revPBE run on antimony telluride, 2D slab finished: average in-plane Young's modulus of the sheet = 54.99 N/m
PET-OMat-S (machine-learned potential) run on Ga2NiRu (space group P4/mmm, #123) (remark: without LO-TO splitting) finished: maximum zone-center phonon frequency (no LO-TO splitting) = 228 cm-1
WC run on Br6Cs2NaSc (space group Fm-3m, #225), on the lattice of Cs2NaScI6 finished: computed direct gap Eg,dir = 3.179 eV
DFT-PBE run on ordered HgS0.5Se0.5 (space group P-4m2, #115) finished: cell parameter a = 4.337 Å, cell length c = 6.142 Å, volumetric mass density = 7.362 g cm⁻³, average nearest-neighbour interatomic distance = 2.637 Å, distance from mercury to the closest atom in its first coordination shell = 2.616 Å, longest Hg bond length in the first coordination shell = 2.700 Å
DFT-PBEsol run on VS2, sheet, +3% uniaxial strain in its plane, at right angles to a shortest lattice vector finished: magnetization M = 0.29 μ_B/atom
r2SCAN+rVV10 run on B1 lanthanum bismuthide finished: mean atomic volume = 36.5 Å^3/atom
DFT-PBE run on As2Ga5InP4 (space group Cm, #8) finished: directional harmonic mean hole mass ⟨1/mh*⟩⁻¹ = 0.179 m₀
DFT-PBE run on As8La4Mn5 (space group Amm2, #38) finished: mean atomic volume = 20.8 Å^3/atom
DFT-PBEsol run on MnO3Zn (space group I4/mcm, #140) (remark: doubtful: the gap is so narrow that the bands may be inverted) finished: directional harmonic mean hole mass ⟨1/mh*⟩⁻¹ = 2.245 m₀
DFT-PBEsol run on ordered Si0.3Ge0.7 (space group R3m, #160) finished: E_form = 0.01 eV per atom
DFT-PBEsol run on C2CaMnO6 (space group R-3, #148) finished: E_form = -1.88 eV per atom
DFT (LDA) run on Ge2SeS, sheet finished: computed VBM–CBM gap = 0.98 eV
DFT-PBEsol run on HfO5Ti2 (space group Cm, #8), +2.4% biaxial strain in the (001) plane finished: mean atomic volume = 11.9 Å^3/atom
DFT-PBE run on ordered Ge1.5Si1.5N4 (space group Pm, #6) finished: computed direct gap Eg,dir = 3.147 eV
PET-OMAD-S (machine-learned potential) run on PbSb2Te4 (space group I-4m2, #119) (remark: without LO-TO splitting) finished: maximum zone-center phonon frequency (no LO-TO splitting) = 118 cm-1
DFT-PBE run on zinc aluminate spinel, +3% biaxial strain in the (001) plane, other dimensions held (remark: doubtful) finished: directional harmonic mean hole mass ⟨1/mh*⟩⁻¹ = 0.858 m₀
optB88-vdW run on Fe3Ge8Re (space group C222, #21) finished: magnetization M = 0.32 μ_B/atom
DFT (LDA) run on rhombohedral antimony selenide (space group R-3m, #166) finished: incompressibility = 56 GPa; vs experiment: Sb2Se3 (Pnma): bulk modulus 30 GPa (powder, pressure-volume equation of state)
PBE+D3(BJ) run on HfS4Sn (space group P-3m1, #164), +2.4% biaxial strain in the (0001) plane (remark: without LO-TO splitting) finished: maximum zone-center phonon frequency (no LO-TO splitting) = 337 cm-1
MACE-MPA-0 (machine-learned potential) run on ordered Ta0.5Nb0.5W (space group P2/m, #10), +1% biaxial strain in the (001) plane finished: E_strained − E_unstrained = 3.497 meV atom⁻¹, avg. in-plane stress (+ = tension) = 3.276 GPa
DFT-PBE run on FeNiPt2 (space group Cmmm, #65) finished: magnetization M = 0.00 μ_B/atom
HSEsol run on PdPtSe4 (space group P21/c, #14), +2% uniaxial strain along [001], other dimensions held finished: computed VBM–CBM gap = 0.70 eV
RPBE run on antifluorite Li2Te (space group Fm-3m) finished: electron effective mass m* = 0.37 m₀
MACE-MPA-0 (machine-learned potential) run on MgMnSSe (space group R3m) (remark: not the ground state) finished: lowest optical phonon frequency at Γ (imaginary shown as negative) = 98.32 cm-1
PET-OMat-S (machine-learned potential) run on HfTiO4 (space group Pc) finished: mean atomic volume = 11.0 Å^3/atom
r2SCAN+D3(BJ) run on chromium(II) iodide (space group P21, #4), +4.5% biaxial strain in the (010) plane finished: maximum spin magnetic moment on a single atom = 3.839 Bohr magnetons, E_strained − E_unstrained = 20.65 meV atom⁻¹, avg. in-plane stress (+ = tension) = 2.084 GPa; vs experiment: unstrained CrI2 (Cmc21): ordered moment 2.95 μB (for Cr, 8 K, time-of-flight neutron powder diffraction)
PBE+D3(BJ) run on ScNbS2Se2 (space group P3m1) finished: E_form = -1.08 eV per atom
DFT-r2SCAN run on AsNbPTa (space group Imm2, #44), -3.6% biaxial strain in the (010) plane finished: mean atomic volume = 16.0 Å^3/atom
DFT-PBEsol run on Ni3Ag3Sn2 (space group Pm), +2% biaxial strain in the (001) plane finished: mean atomic volume = 15.6 Å^3/atom
DFT-PBE run on Cu2GaO4Sc (space group C2/m, #12) (remark: doubtful) finished: directional harmonic mean hole mass ⟨1/mh*⟩⁻¹ = 5.372 m₀
DFT-r2SCAN run on manganese(II) chloride, 2D slab, on the lattice of CoCl2 finished: E_vac − E_CBM = 4.09 eV
RPBE run on lithium monoboride (space group P63/mmc, #194) finished: mean atomic volume = 11.5 Å^3/atom